Simulation summary

Task: estimate the HSE06+D3 result for C₁₈H₁₆N₂O₄ (space group P1̄) (under biaxial strain of -1% in the (100) plane).
Answer: lattice constant a 5.784 Å, b 7.896 Å, c 8.678 Å, crystal density 1.426 g/cc, mean nearest-neighbour (NN) spacing 1.121 Å and d_min(C–first shell) 1.081 Å
When C18H16N2O4 (P-1) is measured, a = 5.741, b = 8.219, c = 8.838 Å (single crystal, 293 K, single-crystal X-ray diffraction, on the paper's own axes).

Q: What does HSE06 give for zinc tungsten oxide (space group P2/c) (pressurized to 10 GPa)?
A: The lattice constant a is 4.613 Å, the b is 5.612 Å, the c is 4.864 Å, the crystal density is 8.260 g/cc, the mean nearest-neighbour (NN) spacing is 1.854 Å and the d_min(Zn–first shell) is 2.001 Å.
In the lab, ZnWO4 (P2/c) at ambient pressure shows a density of 7.87 g/cm³. In the lab, ZnWO4 (monoclinic wolframite, P2/c) shows a = 4.684, b = 5.71, c = 4.922 Å (powder, diffraction, on the paper's own axes).

Task: estimate the r2SCAN result for Ni₇Mo (space group P6̄m2) (under biaxial strain of -0.5% in the (0001) plane).
Answer: lattice constant a 4.976 Å, c 4.080 Å, crystal density 9.619 g/cc, mean nearest-neighbour (NN) spacing 2.468 Å, d_min(Mo–first shell) 2.488 Å and largest Mo–ligand distance in the first coordination shell 2.509 Å

Task: estimate the HSE06 result for HfScNO₂ (space group I2₁2₁2₁).
Answer: lattice constant a 5.359 Å, b 5.670 Å, c 7.989 Å, crystal density 7.372 g/cc, mean nearest-neighbour (NN) spacing 2.064 Å and d_min(Hf–first shell) 2.034 Å

Q: What does r²SCAN+rVV10 give for carbon dioxide (space group Cmce) (remark: doubtful)?
A: The lattice constant a is 5.285 Å, the b is 4.755 Å and the c is 6.433 Å.

Task: estimate the r2SCAN result for Ni₃CoTi₄ (space group Cm) (Cm site ordering, fraction of unlike pairs = 50%).
Answer: lattice constant a 5.716 Å, b 8.055 Å, c 4.998 Å, crystal density 6.636 g/cc and mean nearest-neighbour (NN) spacing 2.496 Å

Q: What does PBEsol give for Al₄SrBaO₈ (space group P1)?
A: The lattice constant a is 5.134 Å, the b is 5.166 Å, the c is 8.647 Å, the crystal density is 3.827 g/cc and the mean nearest-neighbour (NN) spacing is 1.874 Å.

Q: What does PBEsol give for InNi₂Np₂ (space group P4/mbm) (+1.2% [110] uniaxial strain) (remark: not the ground state)?
A: The lattice constant a is 7.067 Å, the c is 3.693 Å, the crystal density is 12.72 g/cc, the mean nearest-neighbour (NN) spacing is 2.734 Å, the d_min(In–first shell) is 2.739 Å and the largest In–ligand distance in the first coordination shell is 2.760 Å.